Crystal & Symmetry & System & Method & Remark & Ionization energy [eV] & experiment \\
\hline
PbCdS2(10-10) & R-3m, #166 & slab thickness = 5.8 Å & PBE0@PBE & - & 5.8 & - \\
Ga3AlP2As2(010) & Cm, #8 & slab thickness = 6.0 Å & HSE06@PBE & - & 5.7 & - \\
SnSO4 & Pnma & sheet, 2 layers & rev-vdW-DF2 & - & 8.3 & - \\
InAs & - & thin (110)-oriented layer, about 9 Å thick, with nitrogen in place of the outermost arsenic & PBE+D3(BJ) & - & 4.8 & - \\
MgCd4Se3Te2(11-20) & R3m, #160 & slab thickness = 6.6 Å & GGA-PBEsol & - & 5.5 & - \\
AlP & - & thin (110)-oriented layer, about 8 Å thick, with arsenic in place of the outermost phosphorus & GGA-PBE & - & 5.5 & - \\
SiC & P-6m2 & sheet, 4 layers & DFT-LDA & doubtful & 5.4 & SiC (cubic, F-43m): ionisation energy 7 eV (photoemission threshold) \\
Cu2AlGaO4 & P-3m1 & (11-20) surface, 5.9 Å film & GGA-PBE & - & 4.9 & - \\
Ge5Si(100) & Imm2, #44 & slab thickness 6.1 Å, H-passivated & DFT-LDA & - & 4.3 & - \\
2H-PbI2 & - & 2D form, layer count 1 & PBE0@PBE & - & 7.2 & - \\
SnGeSeTe(110) & P4mm, #99 & slab thickness = 8.9 Å & TPSS & - & 4.4 & - \\
BeGeAs2(11-20) & R3m, #160 & slab thickness = 9.7 Å & RPBE & - & 4.9 & - \\
β-NaS(11-20) & - & slab thickness = 8.9 Å & r²SCAN & - & 4.2 & - \\
wurtzite CdSe(10-10) & - & slab thickness = 11.4 Å & GGA-PBE & - & 5.7 & CdSe (wurtzite, P63mc): ionisation energy 6.62 eV (photothreshold) \\
Ga2GeSiO7(010) & Cm, #8 & slab thickness = 8.2 Å & HSE06@PBE & - & 9.1 & - \\
r-BN & - & 2D form, 2-layer-thick film & DFT-LDA & doubtful & 6.3 & - \\
beta-GaS & P63/mmc & sheet, 1 layer & r²SCAN+D3(BJ) & - & 6.5 & GaS (P63/mmc): ionisation energy 6.5 eV (ultraviolet photoemission in ultrahigh vacuum) \\
4H-Ge & P63/mmc & (0001) surface, 6.6 Å film, hydrogen-capped & r²SCAN+D3(BJ) & - & 4.8 & - \\
CaF2 & - & thin (111)-oriented layer, about 9 Å thick, with chlorine in place of the outermost fluorine & HSE & - & 9.6 & - \\
InI(010) & Cmcm, #63 & slab thickness = 18.7 Å & r²SCAN+rVV10+SOC & - & 4.6 & - \\
PbZnS2(11-20) & R3m, #160 & slab thickness = 3.9 Å & GGA-PBEsol & - & 5.3 & - \\
ordered Mg0.5Zn0.5O(11-20) & P3m1, #156 & slab thickness = 9.8 Å & r²SCAN+rVV10 & - & 5.9 & - \\
Sc2Se2Te & R-3m, #166 & 2D form, layer count 1 & r²SCAN & - & 6.0 & - \\
P2Se3 & P21/c, #14 & 2D form, 2-layer-thick film & DFT-LDA & - & 5.2 & - \\
HfZrS4 & C2/m & sheet, 2 layers & PBE0@PBE & - & 7.2 & - \\
WO2 & P63/mmc, #194 & 2D form, 4-layer-thick film & GGA-PBE & - & 6.2 & - \\
NaHFCl(11-20) & R3m, #160 & slab thickness = 4.1 Å & PBE0@PBE & - & 9.0 & - \\
PtTe2 & - & Ta substituting for Pt in a sheet, 1 in 12 & GGA-PBE & - & 4.3 & - \\
ordered Sn0.5Ge0.25Si0.25(11-20) & R3m, #160 & slab thickness 6.3 Å, H-passivated & PBE+D3(BJ) & - & 4.6 & - \\
MoS2 & - & neutral Mo vacancy in a sheet, 36-atom cell & r²SCAN & - & 5.9 & - \\
ZnTe(10-10) & P6422, #181 & slab thickness = 6.2 Å & HSE06@PBE & - & 5.1 & ZnTe (cubic): ionisation energy 5.76 eV (298 K, photoelectric threshold) \\
GaAlP2 & P3m1 & (11-20) surface, 7.6 Å film & r²SCAN & - & 5.9 & - \\